Calculated properties

formula; symmetry; system; theory; remark; theoretical bandgap energy [eV]; experimental value
WAu4; R-3m; -; HSE; -; 0.00; -
Al2BP2As; I-4m2; biaxially strained by -2.4% in the (001) plane, cell otherwise fixed; vdW-DF; -; 0.90; -
GaIn4As5; Cm; -; HSE; -; 0.50; In0.8Ga0.2As (alloy, zinc blende, F-43m): band gap = 0.51 eV (film, 300 K, photoluminescence)
Bi4As2Se3; P-3m1; -3% uniaxial strain along [1-100], other dimensions held; HSE06+D3; -; 0.68; -
TiTaMnNi; F-43m; biaxially strained by +1% in the (001) plane, cell otherwise fixed; r²SCAN; -; 0.00; -
HfTi2Ag2NiAl3; Amm2; -; HSE; -; 0.00; -
Li2TeBr6; R-3; -; r2SCANh; -; 3.35; -
Be2Hg4TeSe5; Cm; -1.5% biaxial strain in the (001) plane; DFT-LDA; doubtful: the gap is so narrow that the bands may be crossed or inverted; 0.10; -
HgPbCl6; R-3; -; AK13; -; 1.14; -
tetragonal YC2; -; +2% uniaxial deformation along [110]; GGA-PBEsol; -; 0.00; unstrained YC2 (CaC2 type (C11a), body-centred tetragonal, I4/mmm): band gap = 0 eV (a metal, no gap)
Sn5SSe3Te; R3m; keeping the Pb5SSe3Te lattice; HSE; -; 0.50; -
SrMgScPt2; I-4m2; -; r²SCAN; -; 0.00; -